[PBE] NaGdF₄ in I4₁/a: E_form = -3.64 eV atom⁻¹; vs expt.: NaGdF4 (alloy, P-6): formation enthalpy -2306 kJ/mol (298 K, oxide melt solution calorimetry)
[HSE06] ThGeO₄ in I4₁/amd: computed smallest direct gap = 6.02 eV
[r2SCAN+U] K₂SnF₆ in Fm3̄m: average volume per atom = 16.6 Å^3/atom
[r2SCAN+U] NiMnF₆ in P3̄1c: largest atomic magnetic moment = 2.55 μ_B, magnetization = 0.66 T, energy advantage of parallel spin alignment over the best alternative arrangement = 4 meV per magnetic atom; vs expt.: NiMnF6 (phase not stated): saturation moment per atom 0.569 μB (4.2 K)
[r2SCAN] Hf₃Co₂CuSn₃ in P3m1: theoretical density = 10.42 g/cm^3, cohesive energy per atom = 5.09 eV atom⁻¹, electronic DOS g(EF) = 0.667 per eV per atom
[r2SCAN+U+rVV10] RbFeO2 in Pna21: E_form = -1.78 eV atom⁻¹
[HSEsol] LiLaSiS4 in Ama2: average volume per atom = 21.3 Å^3/atom
[G0W0 from r2SCAN, before the exciton] NaGeCl₃ in Pnma: computed G0W0 band gap without excitonic effects = 6.08 eV
[diffusion Monte Carlo on cohesion (with LDA's fixed nodes, against r2SCAN+rVV10)] Li₃Sb in Fm3̄m: DMC correction to the cohesive energy = -0.07 eV atom⁻¹
[r2SCAN+rVV10] FeNbS₃ in P2₁/m: E_form = -0.91 eV atom⁻¹
[PBEsol] Dy2Ga5Al2Ge5 in P1 (remark: 4f levels left out): computed E_gap = 0.00 eV
[r2SCANh] KNaPtH₄ in Pmmm: average volume per atom = 15.2 Å^3/atom